Simulation summary

hexagonal BiClTe [No. 186], ε_[0001] = +0.75%, uniaxial by GW (G0W0@PBE) => computed minimum vertical band gap 1.902 eV [measured: unstrained BiClTe (polar hexagonal layered, P63mc): band gap 0.7 eV (optical spectroscopy)]